Q: What does HSE06+D3 give for TlGaO2(OH)F·H2O (space group Cmc21)?
A: The atomic volume is 10.0 Å³/atom.

Task: estimate the HSE06 result for trigonal Mg3Be4Te7 (space group P3m1, #156).
Answer: calculated minimum direct energy gap 1.06 eV

Task: estimate the r²SCAN+rVV10 result for ScOF (space group P42/m).
Answer: atomic volume 12.3 Å³/atom
Experiment gives ScOF (P21/c) a volume of 11.46 Å³/atom (diffraction).

Q: What does r2SCAN give for trigonal NaZr3Se6 (space group P-31m, #162)?
A: The modulus of rigidity (G) is 18 GPa and the Young's modulus E is 44 GPa.

Q: What does r2SCAN give for Os2B3 (space group Imm2)?
A: The net magnetic moment μ is 0.00 μ_B/atom.

Task: estimate the HSE06 result for monoclinic HgAl4O7 (space group C2/c, #15).
Answer: calculated minimum direct energy gap 3.89 eV and calculated Eg^SOC 3.88 eV

Q: What does r2SCAN give for Cu27Pb2Sn24Sb4 (space group C2/m)?
A: The E_f is 0.04 eV/atom.

Q: What does r2SCAN give for Cs2Ir5O10 (space group P-1)?
A: The ρ_calc is 7.88 g/cc, the signed distance to the hull of all other phases (positive above) is 55 meV/atom, the cohesive energy is 4.83 eV/atom and the total density of states (TDOS) at EF is 0.64 per eV per atom.

Task: estimate the HSE06 result for monoclinic PdSeS (space group P21/c, #14).
Answer: calculated VBM–CBM gap 0.83 eV
Experimentally, PdSeS (alloy, Pbca) has a band gap of 0.65 eV.

Task: estimate the r²SCAN+U result for triclinic Ni37Ir2O40 (space group P-1, #2).
Answer: atomic volume 9.3 Å³/atom

Q: What does r2SCAN give for rhombohedral Ca3Zn3Al9Te20 (space group R3, #146)?
A: The E_f is -0.77 eV/atom.

Q: What does RPBE give for the (001) facet of tetragonal CeTh3Fe4Si4 (space group P4mm, #99) (remark: on the Th side of (001), next to Si and Th)?
A: The dissociation barrier of adsorbed N2 (RPBE) is 0.61 eV and the N2 dissociation TS energy (RPBE) is 0.34 eV.

Task: estimate the HSE06 result for Ca2P2Se6 (space group P21/c).
Answer: atomic volume 25.4 Å³/atom
Experiment gives Ca2P2Se6 (P21/c) a volume of 24.90 Å³/atom (diffraction).

Task: estimate the r2SCAN result for tetragonal Ba4CaSi2Sb (space group I4/mcm, #140).
Answer: atomic volume 37.3 Å³/atom

Q: What does r2SCAN give for cubic ScCo2Ge (space group Fm-3m, #225)?
A: The net magnetic moment μ is 0.00 μ_B/atom.

Task: estimate the a learned potential, on a structure that the potential relaxed and DFT didn't result for rhombohedral Zr2Ti2N3 (space group R-3m, #166).
Answer: MLIP-relaxed volume (no DFT relaxation) 12.21 Å³/atom, MLIP formation energy (MLIP-relaxed structure, no DFT relaxation) -1.597 eV/atom and MLP-predicted formation energy with respect to competing phases for a structure relaxed by the MLP only, without DFT 83 meV/atom